First-principles data

formula	space group	system	theory	remark	result	experiment
GaB2N2P	P3m1	using the AlB2N2P cell parameters	LAK	-	electron effective mass 0.44 electron masses	-
AlB2-type TaB2	P6/mmm	at 6 GPa	DFT-PBE	-	volume 9.1 Å³ per atom	TaB2 (P6/mmm) at ambient pressure: volume = 8.81 Å³/atom (diffraction)
TiWHfC3	P3m1	-	revPBE	-	density of states within about 0.2 eV of the Fermi level 0.257 states/eV per atom	-
GaInO3 II	-	-	PET-MAD-S 1.6+D3(BJ) (machine-learned potential)	-	mean lattice thermal conductivity at 300 K 23.73 W/(m K); lattice thermal conductivity across the c axis at 300 K 25.05 W/(m K); lattice thermal conductivity along the c axis at 300 K 21.11 W/(m K); mean lattice thermal conductivity at 300 K with a single isotope of each element 23.85 W/(m K)	-
Nb2WTa	Fm-3m	-	PET-MAD-S 1.6 (machine-learned potential)	-	volume 17.5 Å³ per atom	-
Al2AsSb	P-4m2	P = 1 GPa	RPBE	-	hole mass (harmonic mean over directions) 0.208 m_e	-
InNb2C MAX phase	P63/mmc	-	DFT-PBEsol	-	volume 15.5 Å³ per atom	-
PdK2Br4	P4/mmm	+3% axial strain along [001] at fixed cross-section	SCAN	doubtful	hole mass (harmonic mean over directions) 3.640 m_e	-